First-principles data

formula & symmetry & system & method & remark & result & observed \\
\hline
GdPt4In & F-43m, cubic & +1.5% biaxial strain in the (001) plane & PBEsol & - & volume 18.2 Å³/atom & - \\
TiMoCN & P3m1 & +0.5% uniaxial strain along [1-100] & AM05 & - & calculated band gap 0.00 eV & - \\
hcp copper & - & -0.8% biaxial strain in the (0001) plane & MEAM (force field) & - & energy relative to the unstrained cell 1.411 meV/atom; mean in-plane stress, positive in tension -2.457 GPa & - \\
titanium(IV) oxide (TiO2) & Pca2_1, orthorhombic & at 10 GPa & PBE & - & volume 9.2 Å³/atom & TiO2 (P42/mnm) at ambient pressure: volume = 10.38 Å³/atom (diffraction) \\
Mo2Re2SSe7 & P3m1 & at 2 GPa & r2SCAN+D3(BJ) & - & density of states within about 0.4 eV of the Fermi level 0.549 states/eV per atom & - \\
MoAg & Cmmm & -1.6% biaxial strain in the (001) plane & LDA & - & volume 15.1 Å³/atom & - \\
molybdenum(IV) telluride (MoTe2) & - & two-dimensional (2D) nanosheet & Stillinger-Weber (force field) & - & mean in-plane Young's modulus of the sheet 80.37 N/m & - \\
ScAl2B5P8 & Cm, monoclinic & - & r2SCAN & - & mean distance from the P site to its first shell of neighbours 2.105 Å & - \\
ScIn4Al3N8 & Pm, monoclinic & - & r2SCAN & - & volume 13.4 Å³/atom & - \\
chalcostibite-type copper antimony diselenide & - & +3% biaxial strain in the (001) plane, other dimensions held & PBEsol & - & electron effective mass 0.32 m_e & - \\
Pd2CoNiO4 & P2/m & -4.5% uniaxial strain along [001], other dimensions held & PBEsol & - & magnetic moment 0.11 μB/atom & - \\
In3As2P & P3m1 & - & LDA & - & formation energy -0.20 eV/atom & - \\
Au4ClI3 & Cm, monoclinic & at 0.5 GPa & HSE06@PBE & - & calculated band gap 2.46 eV & - \\
NaPb & P4/mmm, tetragonal & - & AM05 & doubtful & mean Fermi velocity 9.787 10⁵ m/s & - \\
BaZrO3 & Cmmm & on the lattice of PbZrO3 & CHGNet 0.3.0 (machine-learned potential) & without LO-TO splitting & highest zone-center phonon 486 cm-1 & unstrained BaZrO3 (cubic perovskite, Pm-3m): highest zone-centre phonon = 516 cm⁻¹ (single crystal, infrared reflectivity with Kramers-Kronig analysis) \\
tantalum(V) oxide (Ta2O5) & Cmmm, orthorhombic & +2% biaxial strain in the (100) plane, other dimensions held & GLLB-SC & doubtful & electron effective mass 0.59 m_e & - \\